First-principles data

B11 AgTi, -0.75% (001) biaxial strain | PW91 | average volume per atom 17.3 Å^3/atom; vs measured: unstrained AgTi (P4/mmm): volume = 17.17 Å³/atom (diffraction)